Crystal, Space group, measured, Theory, Result
Ge3NiY, #65, "a = 4.06, b = 21.529, c = 4.063 Å (SmNiGe3-type orthorhombic, powder XRD, on the paper's own axes)", revPBE, a-axis lattice constant 4.144 angstrom; b lattice parameter 21.809 angstrom; unit-cell parameter c 4.127 angstrom
GaS9SbSm4, #41, "a = 13.64, b = 13.983, c = 14.166 Å (293 K, diffraction, on the paper's own axes)", SCAN, a-axis lattice constant 13.667 angstrom; b lattice parameter 14.043 angstrom; unit-cell parameter c 14.290 angstrom
AsBrHg3S4, #186, "a = 7.43, c = 9.364 Å (hexagonal)", optB86b-vdW, a-axis lattice constant 7.516 angstrom; unit-cell parameter c 9.261 angstrom
AlN3Ti4 MAX phase, -, "a = 2.98, c = 23.37 Å (MAX phase)", rev-vdW-DF2, a-axis lattice constant 2.979 angstrom; unit-cell parameter c 23.364 angstrom